formula; space group; case; functional; remark; result; experiment
Nb3VSe8; P3m1; -; DFT (r2SCAN); -; "mean density of states in a window of roughly ±0.4 eV centred on E_F 0.525 states/eV per atom; degree of spin polarisation around E_F -3.87 %; maximum atom-resolved spin moment 1.099 μB"; -
Ba2AlTaO6; P4/mmm; -; DFT (PBE); -; calculated E_g (direct) 1.380 eV; -
HfTe2; P-3m1; at 2 GPa; r²SCAN+rVV10; -; "mean density of states in a window of roughly ±0.2 eV centred on E_F 0.198 states/eV per atom; average Fermi velocity 4.282 10⁵ m/s"; -
hydrophilite (CaCl2); -; -; DFT (PBEsol); -; cell volume per atom 27 Å³/atom; volume 28.09 Å³/atom (diffraction)
SiGe; Pm; -; optB86b-vdW; -; calculated E_g (direct) 0.472 eV; -
gamma-Li3PO4; -; -3% biaxial strain in the (001) plane; HSE06@PBE; -; calculated band-gap energy 8.0 eV; unstrained Li3PO4 (Pnma): optical gap 8.37 eV (single crystal, 78 K, optical absorption edge at K = 100 cm-1)
InGa3PAs3; Pmm2; -; WC; doubtful: the gap is so narrow that the bands may be crossed or inverted; calculated E_g (direct) 0.055 eV; -
Ga2AlSb3; Cm; -; MACE-MPA-0 (machine-learned potential); -; E_f -0.2 eV atom⁻¹; -
GaB3N2P2; P3m1; -; rev-vdW-DF2; -; cell volume per atom 14 Å³/atom; -
W3MoS8; P-6m2; +3% biaxial strain in the (0001) plane; PET-OMAD-S+D3(BJ) (machine-learned potential); -; "strain energy per atom 27.77 meV atom⁻¹; mean biaxial stress (tension positive) 8.576 GPa"; -
CdSn5O6; Cm; -; rVV10; doubtful: it includes the strain energy of another functional's geometry; E_f -1.4 eV atom⁻¹; -
Ga4TeSe3; P3m1; -1.2% uniaxial strain along [11-20]; PBE+rVV10L; -; m_h* (harmonic average over directions) 0.200 m_0; -
WMoSi4; C2/m; +1.5% shear strain between [001] and [010]; DFT (LDA); -; calculated band-gap energy 0.0 eV; -
1T-NbTe2; P-3m1; +1.5% biaxial strain in the (0001) plane; PBE+D3(BJ); -; "mean density of states in a window of roughly ±0.2 eV centred on E_F 0.660 states/eV per atom; average Fermi velocity 4.427 10⁵ m/s; strain energy per atom 4.459 meV atom⁻¹; mean biaxial stress (tension positive) 1.847 GPa"; -
half-Heusler ScAuSn; F-43m; -; PET-OMAD-S (machine-learned potential); -; cell volume per atom 22 Å³/atom; volume 22.04 Å³/atom (diffraction)
Ta2O5; Cmmm; -; mBJ; -; calculated band-gap energy 3.6 eV; Ta2O5 (phase not stated): band gap 4.2 eV (300 K)
Sr3Ni2Au6Sn3; C2/m; -; DFT (PBE); -; E_f -0.5 eV atom⁻¹; -
ZrMoC2; P4/mmm; -; MACE-MPA-0 (machine-learned potential); without LO-TO splitting; highest optical phonon frequency at Γ 570 1/cm; -
rhombohedral BiFeO3; R3c; at 5 GPa; LDA+U; -; m_e* 1.96 m_0; -
HfCu; Pm-3m; -; PW91; -; "mean density of states in a window of roughly ±0.2 eV centred on E_F 1.429 states/eV per atom; average Fermi velocity 2.637 10⁵ m/s"; -
WMoSe2Te2; Cm; +2.4% uniaxial strain along [010], other dimensions held; rev-vdW-DF2; -; "nearest-neighbor distance averaged over all atoms 2.607 Å; d_min(Mo–first shell) 2.541 Å; maximum first-shell Mo–neighbour separation r_max 2.741 Å"; -
Li2CuAlAs2; R3m; at 10 GPa; MS2; -; mean density of states in a window of roughly ±0.2 eV centred on E_F 0.066 states/eV per atom; -
MgSnSe2; P4/nmm; -; DFT (r2SCAN); -; calculated E_g (direct) 0.853 eV; -
4H-SiC; -; started as P63mc (form 1); rSCAN; -; relative energy vs. the sphalerite-type polymorph -0.33 meV atom⁻¹; -